LaIr2 [Fd-3m]; LAK; formation energy: -0.77 eV/atom
BaTi5O11 [P21/c]; r2SCAN0; ε(0): 41.1; vs measured: static permittivity = 41 (ceramic, at 10 GHz, hot pressed)
cubic VN; vdW-DF-cx; lattice parameter along the a axis: 4.084 angstrom; vs measured: a = 4.14 Å (cF8)
LiLuF4 [I41/a]; LAK; cell volume per atom: 11.6 Å³/atom
BeBr2 [Ibam]; HSE06+D3; theoretical minimum direct band gap: 6.68 eV
LiNO3 [R-3c]; BEEF-vdW, with its ensemble's spread; formation energy: -0.95 eV/atom; vs measured: formation enthalpy = -1.0015 eV/atom (298 K)
KBiSe2 [R-3m], on the r2SCAN+rVV10 structure; HSE; theoretical bandgap energy: 1.75 eV; vs measured: band gap = 1.09 eV (powder, diffuse reflectance)
NbSe3 [P21/m]; PBE0; formation energy: -0.78 eV/atom
KAl3(SO4)2(OH)6 [R-3m]; MS2; K0: 61 GPa
BeAl2O4 [Pnma]; r2SCAN+D3 (remark: of the electrons alone, at long wavelengths); optical index n: 1.73; Δn: 0.00683; vs measured: refractive index = 1.76 (chrysoberyl, cymophane), size of the birefringence = 0.009 (chrysoberyl, single crystal, approximate)
spinel Co3O4; AM05; cell volume per atom: 9.1 Å³/atom; vs measured: volume = 9.37 Å³/atom (diffraction)
PrRu4P12 [Im-3]; BLYP (remark: 4f moments left out); magnetic moment per atom: 0.00 μ_B/atom
CsNbB2O6 [Pmn21]; GGA-PBE; formation energy: -2.52 eV/atom
NaCl-type YbAs; GGA-PBEsol; lattice parameter along the a axis: 5.696 angstrom; vs measured: a = 5.698 Å (NaCl type)
CrCl2 [Pnnm]; PBE0; theoretical minimum direct band gap: 4.70 eV
type-II clathrate Na3Si17; vdW-DF3-opt2; cell volume per atom: 20.0 Å³/atom